Simulation summary

Ta3VW4 (Cmmm) was studied in HSE06 hybrid DFT, where its computed band gap equals 0.00 eV.
Within DFT-LDA, Mo3WZr2 (R-3m, No. 166) is found to have a computed band gap of 0.00 eV.
As measured, SnCa2O4 (Pbam) at ambient pressure has a band gap of 5.05 eV. SnCa2O4 (Pbam, No. 55) (at 6 GPa) was studied in vdW-DF3-opt1, where its computed band gap equals 3.02 eV.
Within DFT (PBEsol), VSe (P6_3/mmc, No. 194) (remark: not the ground state) is found to have a computed band gap of 0.00 eV.
InNi2Sc (Fm-3m, No. 225) was studied in HSE06 hybrid DFT, where its computed band gap equals 0.00 eV.
Within HSE06 hybrid DFT, AgTi5 (Cmmm, No. 65) is found to have a computed band gap of 0.00 eV.
Within HSE06 hybrid DFT, Zn4Ag3Cu (P4/mmm, No. 123) is found to have a computed band gap of 0.00 eV.
InTaTiC (P6_3mc, No. 186) (on the lattice of TiVInC) was studied in DFT (PBEsol), where its computed band gap equals 0.00 eV.
LaNiSb (F-43m) was studied in HSEsol, where its computed band gap equals 0.67 eV.
Within HSE06 hybrid DFT, WN2 (Fd-3m, No. 227) (+3.6% biaxial strain in the (001) plane) is found to have a computed band gap of 1.13 eV.
PtS2O8 (C2/m, No. 12) was studied in GW (G0W0@HSE06), where its computed band gap equals 5.21 eV.
Within HSE06 hybrid DFT, LiRbS (P4/nmm, No. 129) is found to have a computed band gap of 3.85 eV.
Within HSE06 hybrid DFT, NbMo2TiC4 (Pmm2, No. 25) is found to have a computed band gap of 0.00 eV.
Within HSE06 hybrid DFT, TiPbF6 (Fm-3m, No. 225) (+1.5% uniaxial strain along [001]) is found to have a computed band gap of 5.50 eV.
Within N12, InMnAg2O4 (C2/m, No. 12) is found to have a computed band gap of 0.00 eV.
Within HISS+SOC, WTaTi2N4 (I4/mmm, No. 139) is found to have a computed band gap of 0.00 eV.
As measured, PtTe (R-3m) has a band gap of 0 eV (a metal, no gap). Within HSE06+D3(BJ), PtTe (R-3m, No. 166) is found to have a computed band gap of 0.00 eV.
Within r2SCANh, SiSn (P6_3mc, No. 186) (-2% biaxial strain in the (0001) plane) is found to have a computed band gap of 1.01 eV.
Within HISS, CsH2I (Pmmn, No. 59) (+0.8% biaxial strain in the (001) plane) is found to have a computed band gap of 5.85 eV.
In the lab, ZnS (P63mc) shows a band gap of 3.85 eV (4H). 4H-ZnS (P6_3mc, No. 186) was studied in HSE06 hybrid DFT, where its computed band gap equals 3.51 eV.
Within HSE06 hybrid DFT, AuZn2Al (I-4m2) is found to have a computed band gap of 0.00 eV.
Experimentally, unstrained SnCdO3 (ilmenite, R-3) has a band gap of 3.07 eV. Within evGW0@r2SCAN, ilmenite SnCdO3 (R-3, No. 148) (-1.5% uniaxial strain along [11-20]) is found to have a computed band gap of 2.73 eV.
In2HgSrGe (I4mm, No. 107) was studied in r2SCAN meta-GGA, where its computed band gap equals 0.00 eV.
In3GaAs2Sb2 (C2/m) was studied in r2SCAN+SOC, where its computed band gap equals 0.00 eV.